Simulation summary

Crystal, Space group, Case, measured, Functional, Remark, Result
CrCoS2Br2, #25, "freestanding sheet, 1L", -, rev-vdW-DF2, -, largest local spin magnetic moment μ_spin 2.763 μ_B
AlSb(100) surface, #119, 5.4 Å thick film, -, rev-vdW-DF2, doubtful: it includes the strain energy of another functional's geometry, E_surf 0.40 J/m2
NbZr2N3, #164, "F atom occupying a N lattice site (next to 6 Zr), 1 of 12 replaced", -, PET-MAD-S 1.6 (machine-learned potential), -, ΔE_sub 0.33 eV
BiS2, C2/m, "(001) surface, 13.2 Å film", -, PBE0@PBE, -, electron affinity χ 3.24 eV
Nb2CN(11-20) surface, #166, 4.7 Å thick film, -, PBEsol, -, workfunction 3.89 eV
AlGaIn2N4(11-20) surface, #156, 8.4 Å thick film, -, PBE0@PBE, -, ionization potential 6.49 eV
chalcopyrite SnZnSb2(110) surface, -, 4.4 Å thick film, -, revPBE+D3(BJ), -, electron affinity χ 4.14 eV
BiSb3S6, Cm, -, -, rev-vdW-DF2, -, ΔH_f -0.36 eV atom⁻¹
Bi4ZnCdS8, I-4, -, -, PBE+D3(BJ), doubtful: it includes the strain energy of another functional's geometry, ΔH_mix relative to Bi2CdS4 (I-42d) and Bi2ZnS4 (I-42d) 4.068 meV per atom
Mo3CrC2N2, #187, -, -, PBEsol, -, density of states N(E) averaged over approximately E_F ± 0.2 eV 0.355 states/eV per atom; Hill shear modulus 251.5 GPa; VRH Young's modulus 615.6 GPa; elastic stiffness c11 653.2 GPa; elastic stiffness c12 194.8 GPa; elastic stiffness c13 202.7 GPa
NaZnP, P4/nmm, -, -, PBEsol, -, theoretical largest eigenvalue gap in the neighborhood of the Fermi level 0.851 eV; theoretical electronic gap between occupied and empty levels 0.851 eV
PtIrSi2(100) surface, #31, 7.1 Å thick film, -, LDA, -, workfunction 5.15 eV
HfWO4, Cmmm, "(010) surface, 3.5 Å film", -, PBE, -, density of states N(E) averaged over approximately E_F ± 0.2 eV 0.515 states/eV per atom
Zr4C3N, #221, -, -, PBEsol, doubtful, density of states N(E) averaged over approximately E_F ± 0.4 eV 0.205 states/eV per atom
ZrHfO4, #31, "neutral Zr-on-Hf antisite, 24-atom supercell, elemental reference states", -, MACE-MPA-0 (machine-learned potential), -, defect formation energy 0.68 eV
ferroelectric NbLiO3, #161, -, "volume = 10.63 Å³/atom (293 K, diffraction)", PBE, -, atomic volume 10.9 Å3/atom
Zn2CdMgO4(010) surface, #38, 4.0 Å thick film, -, MACE-MPA-0 (machine-learned potential), -, E_surf 2.16 J/m2
NiPS3, #12, "freestanding sheet, 1L", NiPS3 (C2/m): ionisation energy = 6.2 eV (UV photoelectron spectroscopy), r2SCAN, not the ground state, ionization potential 5.64 eV
TaSe2, -, freestanding sheet, -, PBE, -, density of states N(E) averaged over approximately E_F ± 0.4 eV 0.507 states/eV per atom
Sn4SeS3, Pm, "sheet, 2 layers", -, HSE06@PBE, doubtful, ionization potential 4.37 eV
Zn3MgS2Se2, #42, -, -, PBEsol, -, crystallographic density D_x 4.254 g cm⁻³; average nearest-neighbor distance 2.376 Å; unit cell dimension a 7.854 Å; lattice parameter b 7.910 Å; c-axis lattice parameter 11.12 Å; mean nearest-neighbour (NN) distance of zinc for a coordination number of 4 2.387 Å
MgP2SnS6, C2, "sheet, 1 layer", -, rev-vdW-DF2, -, electron affinity χ 4.00 eV
CuPt-ordered AlGaAs2, #160, "neutral As-on-Ga antisite, 28-atom supercell, elemental reference states", -, PBE, -, defect formation energy 1.89 eV
Ni2YSi2, #139, "Al atom occupying a Ni lattice site, 1 of 10 replaced", -, PBEsol, doubtful: it includes the strain energy of another functional's geometry, ΔE_sub 0.69 eV
Ti3CN2, #164, -, -, PBE, -, density of states N(E) averaged over approximately E_F ± 0.2 eV 0.393 states/eV per atom; Hill shear modulus 190.7 GPa; VRH Young's modulus 462.4 GPa; elastic stiffness c11 519.2 GPa; elastic stiffness c12 137.9 GPa; elastic stiffness c13 149.3 GPa
AlZnMn2, #123, -, -, PBE, without LO-TO splitting, ω_max(Γ) 308 cm^-1
cubic SnMg2(110) surface, -, 9.5 Å thick film, -, PBE+D3(BJ), -, electron affinity χ 3.51 eV
α-AlF3, R-3c, "neutral F vacancy, 32-atom cell", -, PBEsol, -, total magnetic moment per cell 1 μ_B; largest local spin magnetic moment μ_spin 0.039 μ_B
WRuO5, #38, "N atom occupying an O lattice site (next to 2 W), 20% N doping", -, r2SCAN, -, density of states N(E) averaged over approximately E_F ± 0.4 eV 0.390 states/eV per atom
Ga3AlIn4S4Se4, #6, -, -, PBE+D3(BJ), -, harmonic average of the effective mass of holes over crystal directions 0.272 m_0; ΔH_mix relative to InGaSSe (Pm) and InAlSSe (Pm) -4.417 meV per atom
rock-salt InN, Fm-3m, "(110) surface, 8.2 Å film", -, PBEsol, -, E_surf 1.71 J/m2
BiSbTe3, #160, "freestanding sheet, 2-layer", -, PBE+D3(BJ), -, conduction-band effective mass 0.09 m_0